DFT results

Compound, Space group, Case, expt., Functional, Remark, Computed energy band gap [eV]
indium gallium nitride InGa3N4, No. 156, -, "In0.25Ga0.75N (alloy, wurtzite, P63mc): band gap = 2.71 eV (film, spectroscopic ellipsometry)", PBE+D4, -, 0.68
FeCoSi4, R-3m, at 10 GPa, -, DFT (r2SCAN), -, 0.00
W2Re2SeTe7, Pm, -, -, optB88-vdW, -, 0.00
lead tin selenide Pb2SnSe3, No. 164, constrained to the Pb2SnS3 lattice, "Pb2SnSe3 (alloy, Fm-3m): band gap = 0.1 eV (film, doped, 2 K, infrared Landau-level magneto-spectroscopy)", DFT-PBE, -, 0.00
InCuNiSn intermetallic, No. 216, constrained to the AuCuNiSn lattice, -, r²SCAN+rVV10, -, 0.00
gallium aluminum nitride GaAlN2, No. 31, -, -, PBE+D3(BJ), -, 2.83
SiAsCl, No. 46, -, -, PBE+D2, -, 1.03
hafnium tungsten oxide HfWO5, No. 26, -, -, HSEsol, -, 3.40
Y2GeSiO7, No. 8, "+1% (010) biaxial strain, out-of-plane dimension fixed", -, HSE06@PBE, -, 6.05
zirconium silicate (ZrSiO4), No. 119, -, "ZrSiO4 (body-centred tetragonal, I41/amd): band gap = 6.5 eV (approximate)", DFT (r2SCAN), -, 3.84
TiTaAl6 intermetallic, No. 12, -, -, WC, -, 0.00
In2PAs, No. 115, "(001) biaxial strain, ε = +1%", -, hybrid DFT (HSE06), -, 0.62
zirconium titanium oxide Zr3TiO8, No. 121, -, -, DFT (r2SCAN), -, 3.85
strontium hafnium titanium oxide Sr3HfTi2O9, No. 123, "(100) biaxial strain, ε = +1%", -, DFT (r2SCAN), -, 2.17
silver copper chloride AgCuCl2, No. 156, "(0001) biaxial strain, ε = +2.4%", -, AM05, -, 0.77
Ge3Sn2SiN8, Pm, +1% uniaxial strain along [100], -, DFT-PBEsol, -, 1.39
strontium zirconium tin oxide Sr2ZrSnO6, No. 38, -, -, vdW-DF, -, 2.62
In2ZrN2S2, No. 187, -, -, hybrid DFT (HSE06), -, 0.18
titanium aluminum nitride Ti3AlN, No. 221, "(001) biaxial strain, ε = +1.5%", -, HSE03, -, 0.00
wurtzite magnesium telluride, No. 186, at 3 GPa, "MgTe (β, wurtzite, P63mc) at ambient pressure: band gap = 3.49 eV (direct)", DFT (LDA), -, 2.61
barium titanate (BaTiO3), No. 38, "(001) biaxial strain, ε = -1.6%", "unstrained BaTiO3 (perovskite, P4mm): band gap = 3.22 eV", GW (G0W0@PBE), "doubtful: the step to a band edge, which was taken from another method's bands, may not hold here", 3.68
AuGaTe2, P3m1, +1% biaxial strain in the (0001) plane, -, DFT (LDA), -, 0.00
Mg3Pb5S7Se, R3m, +0.8% biaxial strain in the (0001) plane, -, PBE0, -, 1.17
Sc2Ge2Te5, No. 164, "uniaxial ε_[1-100] = -4.5%, ε_⊥ = 0", -, rev-vdW-DF2, -, 0.26